Simulation summary

We ran the study of adsorption in BEEF-vdW (on RPBE's structures) on Zr₂IrZn (1 0 -1) in P2₁/m and found that its BEEF-vdW ensemble uncertainty in the H adsorption energy is 0.08 eV. We ran r²SCAN on wolframite-type ZnWO₄ (0 1 0) and found that its surface formation energy is 0.47 J m⁻². We ran r²SCAN on AuSbTe in C2/c and found that its ΔH_f is -0.14 eV/atom. When Ba₅Ru₂O₉(O₂) in C2/c is calculated with r²SCAN, the ΔH_f is -2.27 eV/atom. We ran the study of a defect (r²SCAN+rVV10, against HSE06's band edges) on a C interstitial (Cᵢ) in AgCd₂AlTe₄ in I-42m and found that its defect formation energy E_f (E_F at midgap, most favorable chemical potentials) is 4.61 eV and its interstitial formation energy at mid-gap (elemental reference) is 4.61 eV. When Ba₃La₂(CO₃)₅F₂ in C2/m is calculated with r²SCAN, the calculated bandgap is 4.76 eV. We ran r²SCAN on CuZn₂GaS₄ (0 0 1) in Cm and found that its surface formation energy is 0.54 J m⁻². When GaSb(BO₃)₂ in C2 is calculated with HSE06, the cell volume per atom is 13.9 Å^3/atom. We ran r²SCAN on Co7NiSi16 in Fm-3m and found that its net magnetization is 0.00 μB per atom. We ran r²SCAN+rVV10 on Sc₃GeS₂ in Immm and found that its cell volume per atom is 18.7 Å^3/atom. When PbGa₂₆N₂₇ in Fm-3m is calculated with r²SCANh, the net magnetization is 0.00 μB per atom. When ScTi₉N₉ (1 1 0) in P-1 is calculated with PBEsol, the surface formation energy is 1.62 J m⁻². When CsTlO₂ in R-3m is calculated with vdW-DF-cx, the ρ is 8.48 g cm⁻³ and the formation energy ΔE_cp relative to the most competing phases is 6 meV atom⁻¹. We ran evGW0 from r²SCAN on Sr3SiO in Pnma and found that its evGW0 direct band gap is 1.00 eV. Experiment gives it an optical gap of 0.84 eV (from a Tauc plot for a direct gap, at room temperature, by diffuse reflectance, on a pressed powder). We ran the study of adsorption in HSE06 (starting from r²SCAN's structures) on TlAg₂GaTe₄ (1 0 0) in I-4 (remark: at this coverage) and found that its E_ads(H) from HSE06 is 0.47 eV. We ran r²SCAN+U on tusionite (MnSn(BO₃)₂) and found that its ρ is 4.77 g cm⁻³ and its formation energy ΔE_cp relative to the most competing phases is -22 meV atom⁻¹. Experiment gives it a density of 4.81 g/cm³ (tusionite).